First-principles data

HSE06 gives a (110) slab of CrFeSi (F-43m, No. 216) (film thickness 16.8 Å) a calculated VBM–CBM gap of 0.00 eV.

PBEsol gives a slab cut parallel to the (001) plane of YZn3 (approximately 10 Å thick) a calculated VBM–CBM gap of 0.00 eV.

r²SCAN gives Ti3MoIr (Cmcm, No. 63) a calculated VBM–CBM gap of 0.00 eV.

HSE06 predicts that CoNi2B (Cmcm, No. 63) has a calculated VBM–CBM gap of 0.00 eV.

HSE06 predicts that a slab cut parallel to the (100) plane of IrCuZnGa (~10 Å thick, outermost Cu replaced by Au) has a calculated VBM–CBM gap of 0.00 eV.

evGW0@r2SCAN gives CdIn2SiAs4 (I-42m) a calculated VBM–CBM gap of 0.97 eV.

vdW-DF-C09 gives AgMnO2 (C2/m) (remark: not the ground state) a calculated VBM–CBM gap of 0.00 eV. Experiment gives it a band gap of 1.43 eV (powder, indirect optical transition).

HSE06 gives a slab cut parallel to the (10-10) plane of La3RuIn (film thickness ~13 Å, plane indexed on the ordered lattice, Sc replacing the outermost La atoms) a calculated VBM–CBM gap of 0.00 eV.

LDA gives Ni5Pd3Cu4Sn4 (Pmmm, No. 47) a calculated VBM–CBM gap of 0.00 eV.

evGW0@r2SCAN predicts that H2Cd2O3 (P-3m1, No. 164) has a calculated VBM–CBM gap of 2.31 eV.

TASK gives a (010) slab of LiSeAsS (Cm, No. 8) (film thickness 5.3 Å) a calculated VBM–CBM gap of 1.75 eV.

HSE06 gives a (100) slab of Rb2NiH4 (I4/mmm, No. 139) (film thickness 14.6 Å) a calculated VBM–CBM gap of 2.76 eV.